Q: What does HSE06@PBE give for Ba4MgZnAs4 (I222) (-2.25% biaxial strain in the (001) plane) (remark: doubtful: the step to a band edge, which was taken from another method's bands, may not hold here)?
A: The computed smallest direct gap is 1.364 eV.

Q: What does SevenNet-l3i5 (machine-learned potential) give for NiTiO3 (R3c)?
A: The atomic volume is 10.4 Å³ per atom.
In experiments on NiTiO3 (R-3), the volume is 10.08 Å³/atom (diffraction).

Q: What does LDA give for KGaF4 (I-4m2)?
A: The computed energy band gap is 5.26 eV.

Task: estimate the PBE result for SmMo2Fe10 (Immm).
Answer: formation energy 0.01 eV atom⁻¹

Task: estimate the PBE result for Co3NiSi8 (C2/m) (+2.4% equibiaxial strain in (100), other strain components zero).
Answer: average nearest-neighbor distance 2.341 angstrom, shortest center-to-vertex distance in the Co coordination polyhedron 2.325 angstrom and distance from cobalt to the furthest atom in its first coordination sphere 2.370 angstrom

Task: estimate the r2SCAN result for a two-dimensional crystal of MoSeTe.
Answer: formation energy -0.28 eV atom⁻¹

Task: estimate the HSE06 result for CaMnF4 (I4/mcm).
Answer: computed energy band gap 5.12 eV

Q: What does PET-OMat-S (machine-learned potential) give for omega-Zr (remark: without LO-TO splitting)?
A: The top zone-centre optical mode is 142 cm-1.